First-principles data

Within WC, Ga<sub>3</sub>InN<sub>4</sub> (space group Cm) is found to have a CBM effective mass of 0.12 m₀.
ZrSnPtSe<sub>6</sub> (space group R3) was studied in mBJ, where its CBM effective mass equals 1.41 m₀.
Cu<sub>4</sub>In<sub>3</sub>GaO<sub>8</sub> (space group P-3m1) (+0.75% equibiaxial strain in (0001)) was studied in GGA-PBEsol, where its CBM effective mass equals 0.48 m₀.
Within DFT-LDA, ScZnAlO<sub>4</sub> (space group R3m) (+0.75% equibiaxial strain in (0001)) is found to have a CBM effective mass of 0.42 m₀.
Within GGA-PBEsol, sodium manganese trifluoride (space group Pm-3m) is found to have a CBM effective mass of 0.54 m₀.
Sr2TiSnO6 (space group P4/mmm) was studied in PBE+U, where its CBM effective mass equals 0.32 m₀.
Pb<sub>6</sub>S<sub>5</sub>Se (space group P-3m1) ((0001) biaxial strain, ε<sub>∥</sub> = +4.5%, ε<sub>⊥</sub> = 0) was studied in DFT-LDA, where its CBM effective mass equals 0.16 m₀.
Within GGA-PBE, inverse spinel magnesium orthostannate (space group Imma) is found to have a CBM effective mass of 0.31 m₀.
Ga<sub>2</sub>Al<sub>3</sub>P<sub>2</sub>As<sub>3</sub> (space group Imm2) was studied in GGA-PBE (remark: doubtful), where its CBM effective mass equals 0.38 m₀.
Within GGA-PBEsol, Cs2LiSbI6 (space group Fm-3m) (+1.5% biaxial strain in the (001) plane, other dimensions held) is found to have a CBM effective mass of 0.34 m₀.
Ba<sub>2</sub>PSbO<sub>6</sub> (space group Fm-3m) was studied in GGA-PBEsol, where its CBM effective mass equals 0.39 m₀.
Within r2SCAN meta-GGA, matlockite-type BaFCl (pressure: 0.5 GPa) is found to have a CBM effective mass of 0.55 m₀.
MgSiAs2O8 (space group Amm2) (-1% uniaxial strain along [010]) was studied in TASK, where its CBM effective mass equals 0.50 m₀.
cubic zinc telluride was studied in GGA-PBE, where its CBM effective mass equals 0.09 m₀. As measured, it has an electron mass of 0.13 m_e.
Within GGA-PBE, Sr2H3I (space group P-3m1) (-2% uniaxial strain along [1-100]) is found to have a CBM effective mass of 0.57 m₀.
ScTlS<sub>2</sub> (space group P6<sub>3</sub>/mmc) ([0001], [1-100] shear strain component = +1.8%) was studied in GGA-PBEsol (remark: doubtful), where its CBM effective mass equals 0.95 m₀.
Within GGA-PBEsol, a sheet of ScFeCl6 (-1% biaxial strain in its plane) (remark: doubtful) is found to have a CBM effective mass of 2.89 m₀.
Within WC, NaCuS (space group P4/nmm) is found to have a CBM effective mass of 0.11 m₀.
CrMoO<sub>6</sub> (space group P2<sub>1</sub>/m) was studied in rev-vdW-DF2, where its CBM effective mass equals 1.62 m₀.
Within GGA-PBE, Na2BiSbO6 (space group R3) (+0.5% biaxial strain in the (0001) plane) is found to have a CBM effective mass of 0.42 m₀.
BaAl<sub>2</sub>HfO<sub>6</sub> (space group R32) was studied in r2SCAN+D3(BJ)-ATM, where its CBM effective mass equals 0.61 m₀.
Within DFT-LDA, CaReH<sub>9</sub> (space group P6<sub>3</sub>/mmc) is found to have a CBM effective mass of 1.52 m₀.
Mg3Hf2O7 (space group Cmc21) (+3% biaxial strain in the (001) plane) was studied in vdW-DF-C09, where its CBM effective mass equals 0.39 m₀.
Within GGA-PBEsol, GeSi2O6 (space group C2) (-2% uniaxial strain along [100]) is found to have a CBM effective mass of 0.53 m₀.
Within GGA-PBE, SnSiO<sub>4</sub> (space group C222<sub>1</sub>) is found to have a CBM effective mass of 0.58 m₀.
Within revPBE+D3(BJ), a sheet of In2GaAlSe6 (+3% biaxial strain in its plane) is found to have a CBM effective mass of 0.34 m₀.
GaBP<sub>2</sub> (space group P3m1) was studied in DFT-LDA (remark: doubtful: the gap is so narrow that the bands may be inverted), where its CBM effective mass equals 0.32 m₀.
Within rSCAN, Li<sub>2</sub>Al<sub>2</sub>SiGe<sub>3</sub>O<sub>12</sub> (space group P1) is found to have a CBM effective mass of 0.45 m₀.
Within PBE+rVV10L, Hf₂SrBaO₆ (space group Pmm2) (+3% (100) biaxial strain) is found to have a CBM effective mass of 0.59 m₀.
Within r2SCAN+D3(BJ)-ATM+SOC, W<sub>3</sub>MoS<sub>8</sub> (space group P-6m2) is found to have a CBM effective mass of 0.65 m₀.
Sr2SnZrO6 (space group Fm-3m) was studied in WC, where its CBM effective mass equals 0.38 m₀.
monoclinic lithium metaborate ((001) biaxial strain, ε<sub>∥</sub> = -1.5%, ε<sub>⊥</sub> = 0) was studied in r2SCAN meta-GGA, where its CBM effective mass equals 0.63 m₀.